First-principles data

Compound, Symmetry, Case, observed, Method, Remark, Result
MgBe₂S₃, "Cc, no. 9", -, -, PBEsol, -, theoretical largest energy gap near the Fermi level 2.936 eV; theoretical energy of the lowest unoccupied state relative to the highest occupied state 2.936 eV
La₄Ti₃O₁₂, "R3̄, no. 148", "Ga substitutional on Ti (site 2 of 2), 1-in-6 replacement", "undoped La4Ti3O12 (R-3): band gap 3.95 eV (powder, diffuse reflectance onset)", PBE0, -, theoretical largest energy gap near the Fermi level 4.041 eV; theoretical energy of the lowest unoccupied state relative to the highest occupied state 0.900 eV; total spin moment m_s of the cell 1 Bohr magnetons; largest on-site spin moment 0.245 Bohr magnetons
ferroelectric LiNbO3, R3c, "Ga substituting for Li, 1 in 8", "undoped LiNbO3 (trigonal, R3c): band gap 4.0 eV", optB88-vdW, "doubtful: the moment doesn't fit the electron count, so bands are partly filled on this k-mesh", theoretical largest energy gap near the Fermi level 3.097 eV; theoretical energy of the lowest unoccupied state relative to the highest occupied state 0.000 eV
Cu₃Nb₂O₈, "P1̄, no. 2", -, "Cu3Nb2O8 (P-1): band gap 2.5 eV (film, 145 nm, 295 K, UV-vis absorption edge)", HSE06, not the ground state; doubtful, theoretical largest energy gap near the Fermi level 2.864 eV
BaZrO3, I4/mcm, "Hf substituting for Zr, 1 in 8", "undoped BaZrO3 (cubic perovskite, Pm-3m): band gap 5.3 eV", HSEsol, -, theoretical largest energy gap near the Fermi level 4.670 eV; theoretical energy of the lowest unoccupied state relative to the highest occupied state 4.670 eV
Hg₂Zn₃Se₅, "Cm, no. 8", "Te substitutional on Se (site 2 of 5), 1-in-15 replacement", -, evGW@r2SCAN, -, theoretical largest energy gap near the Fermi level 0.899 eV; theoretical energy of the lowest unoccupied state relative to the highest occupied state 0.899 eV
hilgardite-1A (Ca₂H₂B₅O₁₀Cl), "P1, no. 1", "neutral H-site vacancy (site 1 of 2), calculated in a cell of 40 atoms", -, HSE06, -, theoretical largest energy gap near the Fermi level 4.640 eV; theoretical energy of the lowest unoccupied state relative to the highest occupied state 2.262 eV; total spin moment m_s of the cell 1 Bohr magnetons; largest on-site spin moment 0.541 Bohr magnetons
BaCF, "C2/m, no. 12", "N substitutional on C, 1-in-8 replacement", -, PBEsol, -, theoretical largest energy gap near the Fermi level 2.505 eV; theoretical energy of the lowest unoccupied state relative to the highest occupied state 0.000 eV